## BiTi3 (space group P6_3/mmc)
r2SCAN results
density of states N(E) averaged over approximately EF ± 0.2 eV: 1.468 states/eV per atom

## AlB7N8 (space group P-6m2), under 6 GPa pressure
PBE+D3(BJ) results
volume change: -11.96 %

## CdPbTe2 (space group Cm)
r2SCAN+rVV10 results
electron effective mass m*: 0.86 m0

## AlCuN2Rb (space group P-4m2), +0.5% (001) biaxial strain
MACE-MPA-0 (machine-learned potential) results
volume: 17 Å³ per atom

## RuSn2 (space group P4_2/mnm)
r2SCAN results
volume: 24 Å³ per atom
measured: RuSn2 (I4/mcm): volume 19.37 Å³/atom (diffraction)

## Ge2SSe (space group P1)
r2SCAN+rVV10 results
volume: 22 Å³ per atom

## ordered Sn0.5Ge0.5Se2, 2D sheet
PBEsol results
remark: doubtful: the gap is so narrow that the bands may be inverted
electron effective mass m*: 0.35 m0

## ordered In0.75Ga0.25N (space group Pm)
LDA results
volume: 14 Å³ per atom